Calculated properties

[DD-RSH-CAM] orthorhombic ordered Zn0.2Cd0.8S0.2Se0.8 (Imm2), applied [100]–[010] shear of +3%: computed energy band gap = 1.73 eV
[rSCAN] Cs2NaCdF6 (Fm-3m), +3.6% biaxial strain in the (001) plane: computed energy band gap = 0.00 eV
[PBEsol+D3(BJ)] orthorhombic Bi2Se2Te (Immm): computed energy band gap = 0.00 eV [experiment: Bi2Se2Te (alloy, R-3m): band gap 0.25 eV (ARPES at 10-80 K)]
[HSEsol] AlB2-type TiB2 (P6/mmm): computed energy band gap = 0.00 eV [experiment: band gap 0 eV (a metal, no gap)]
[HSE06] tetragonal TeS2 (P4_12_12): computed energy band gap = 1.74 eV
[SOGGA11-X] Cd2AlPN4 (Pmn21): computed energy band gap = 4.39 eV
[HSE06] C5Si3 (Pm): computed energy band gap = 2.71 eV
[GW (G₀W₀@r²SCAN)] rhombohedral CdSe (cadmium selenide) (R3m): computed energy band gap = 1.41 eV [experiment: CdSe (phase not stated): band gap 1.74 eV (bulk, direct)]
[DD-r²SCANH] InGa3P2As2 (R3m), +2.25% shear strain between [0001] and [1-100]: computed energy band gap = 1.05 eV
[WC] famatinite-type In0.75Ga0.25As: computed energy band gap = 0.00 eV [experiment: In0.75Ga0.25As (alloy, F-43m): band gap 0.57 eV (13 K, photoluminescence)]
[r2SCAN] rhombohedral ordered Al0.5Ga0.5Sb (R3m), superlattice with 1/1 periodicity: computed energy band gap = 0.66 eV
[LDA+U] trigonal BaInFeF6 (barium indium iron fluoride) (P3m1): computed energy band gap = 1.25 eV
[HSE06] ScSbSe (P4/nmm), +4.5% uniaxial strain along [001], other dimensions held: computed energy band gap = 0.00 eV
[mBEEF] bcc Ba, under biaxial strain of -1.5% in the (001) plane: computed energy band gap = 0.00 eV [experiment: unstrained Ba (Im-3m): band gap 0 eV (a metal, no gap)]
[HSE06] monoclinic VTi2Se4Te2 (C2/m): computed energy band gap = 0.00 eV
[AM05] rhombohedral RbB2NbO6 (R-3): computed energy band gap = 2.23 eV